Computed values

* MgCoGa [I4mm]: HISS density of states within about 0.2 eV of the Fermi energy 0.193 states/eV per atom, electron spin polarization in an energy window around EF -43.52 %, largest single-site spin moment (m_max) 1.779 μ_B
* KAgHfF6 [P312]: hybrid DFT (HSE06) elastic stiffness coefficient c33 18.63 GPa, elastic stiffness coefficient c44 9.26 GPa, Voigt-Reuss-Hill Poisson ratio ν_VRH 0.321, polycrystalline longitudinal sound velocity 2.743 km s⁻¹, transverse sound velocity vt of the polycrystalline aggregate 1.407 km s⁻¹, Debye temperature ΘD from the average sound velocity 175.2 K
* HgZn2TeSe2 [Imm2]: hybrid DFT (HSE06) highest Γ-point phonon frequency of the simulation cell 202.7 cm⁻¹
* Ti2MoGa [Fm-3m]: DFT-PBEsol density of states within about 0.2 eV of the Fermi energy 0.641 states/eV per atom, avg. Fermi velocity vF 3.522 10⁵ m/s, Voigt–Reuss–Hill shear modulus 57.60 GPa, modulus of elasticity (Hill average) 154.8 GPa, elastic stiffness coefficient c11 214.0 GPa, elastic stiffness coefficient c12 140.9 GPa
* RhNiP [P-62m]: OFR2 density of states within about 0.2 eV of the Fermi energy 0.467 states/eV per atom
* Ca3WO6 [C2/m], +1.5% uniaxial strain along [100]: DFT (r2SCAN) (remark: without LO-TO splitting) highest optical phonon frequency at Γ 820 cm⁻¹ [observed: unstrained Ca3WO6 (P21/c): highest zone-centre phonon 810 cm⁻¹ (polycrystal, Raman)]
* Cs2SeF2Cl4 [I4/mmm]: r²SCAN+D3(BJ)-ATM ε(0) 7
* Y2OH4 [R-3m]: DFT (r2SCAN) electron band mass 0.95 m₀
* Mg2Ge2PBiAs2 [C2]: DFT (r2SCAN) mean interatomic distance between arsenic and its 4 nearest neighbouring atoms 2.550 Å, mean interatomic distance between bismuth and its 4 nearest neighbouring atoms 2.783 Å
* GeSi2 [P-3m1]: SCAN+rVV10 volume per atom 21 Å³ per atom
* VRu2Si [Fm-3m]: DFT (LDA) (remark: not the ground state) density of states within about 0.2 eV of the Fermi energy 1.046 states/eV per atom, avg. Fermi velocity vF 1.880 10⁵ m/s, electron spin polarization in an energy window around EF 44.77 %, largest single-site spin moment (m_max) 0.569 μ_B
* TaTe2H [R3m]: HSE06+D3 theoretical density 9.037 g/cm^3, average nearest-neighbor distance 2.432 Å, a-axis lattice constant 3.561 Å, c 21.94 Å, average distance from the Te site to its 6 nearest neighbors 2.810 Å